Computed values

In experiments on LiGaO2 (Pna21), the volume is 10.75 Å³/atom (diffraction). With SevenNet-l3i5 (machine-learned potential), we obtain for lithium gallate in #92 a cell volume per atom of 12 Å^3/atom.
With PBE, we obtain for YB₂C₂ in #127 a cell volume per atom of 10 Å^3/atom.
Calculations on As4SeS5 in Cm with PBE+D3(BJ) yield a cell volume per atom of 21 Å^3/atom.
Calculations on TiZrAl₄O₁₀ in #38 with PBEsol yield a cell volume per atom of 11 Å^3/atom.
With PBEsol, we obtain for YInSc5N7 in Cm a cell volume per atom of 12 Å^3/atom.
Calculations on Al₂Ga₂GeO₈ in #12 with r²SCAN yield a cell volume per atom of 10 Å^3/atom.
Calculations on Al₂CuNi in #123 with MACE-MPA-0 (machine-learned potential) yield a cell volume per atom of 12 Å^3/atom.
With PBEsol, we obtain for Hg₂CdTe₃ in #156 a cell volume per atom of 34 Å^3/atom.
Calculations on In₆TeSe₂S₃ in #8 with PBE+D3(BJ) yield a cell volume per atom of 29 Å^3/atom.
Calculations on AgCuAs2Te2 in Pmn21 with PBE yield a cell volume per atom of 28 Å^3/atom.
Calculations on Ta₃CN₂ in #155 with rVV10 yield a cell volume per atom of 11 Å^3/atom.
With PET-MAD-S 1.6 (machine-learned potential), we obtain for TiNbO₄ in #65 a cell volume per atom of 11 Å^3/atom.
Calculations on Zn₅HgTe₆ in #8 with Stillinger-Weber (force field) yield a cell volume per atom of 29 Å^3/atom.
With SevenNet-0 (machine-learned potential), we obtain for SnTi₂SiO₈ in #119 a cell volume per atom of 11 Å^3/atom.
Calculations on Ag₅Zn₃ in #38 with PET-OMAD-S (machine-learned potential) yield a cell volume per atom of 16 Å^3/atom.
When CoP (Pnma) is measured, the volume is 11.66 Å³/atom (diffraction). With PBEsol, we obtain for MnP-type cobalt monophosphide a cell volume per atom of 11 Å^3/atom.
Calculations on Si₂GeC in #115 with rSCAN yield a cell volume per atom of 15 Å^3/atom.
With LDA, we obtain for Al₂YLaO₆ in #155 a cell volume per atom of 10 Å^3/atom.
With PBEsol, we obtain for GaInAl₂Te₄ in #23 a cell volume per atom of 27 Å^3/atom.
In experiments on MgTiO3 (R-3), the volume is 10.26 Å³/atom (diffraction). With PBE, we obtain for geikielite (MgTiO3) in R-3 a cell volume per atom of 11 Å^3/atom.
With PET-OMAD-S (machine-learned potential), we obtain for HfZrSi2 in Pmn21 a cell volume per atom of 17 Å^3/atom.
With PBEsol, we obtain for TiVO4 in Cmmm a cell volume per atom of 10 Å^3/atom.
In the lab, Ba2CdAs2 (Cmc21) shows a volume of 32.18 Å³/atom (150 K, diffraction). Calculations on Ba2CdAs2 in Cmc21 with PBEsol yield a cell volume per atom of 31 Å^3/atom.
Calculations on Co3Pd in Imm2 with SevenNet-0 (machine-learned potential) yield a cell volume per atom of 12 Å^3/atom.
Calculations on PdCoGe₂ in #4 with SevenNet-l3i5 (machine-learned potential) yield a cell volume per atom of 15 Å^3/atom.
Calculations on PtPdGe2 in Pmc21 with PET-OMat-S (machine-learned potential) yield a cell volume per atom of 17 Å^3/atom.
Calculations on SnCuAg₂ in #31 with PBEsol yield a cell volume per atom of 17 Å^3/atom.
With MACE-MPA-0 (machine-learned potential), we obtain for Hf3VN4 in Cmmm a cell volume per atom of 11 Å^3/atom.
With PBE, we obtain for Al₂Ga₂PN₃ in #42 a cell volume per atom of 13 Å^3/atom.
Measurements on AlTaO4 (C2/m) find a volume of 11.73 Å³/atom (diffraction). Calculations on aluminum tantalate in #65 with SevenNet-0 (machine-learned potential) yield a cell volume per atom of 11 Å^3/atom.
In experiments on ZnO (P63mc), the volume is 11.90 Å³/atom (293 K, diffraction). With PBEsol, we obtain for ZnO in F-43m a cell volume per atom of 12 Å^3/atom.
With PBE+D3(BJ), we obtain for Ga₂AlIn₃P₃As₃ in #157 a cell volume per atom of 24 Å^3/atom.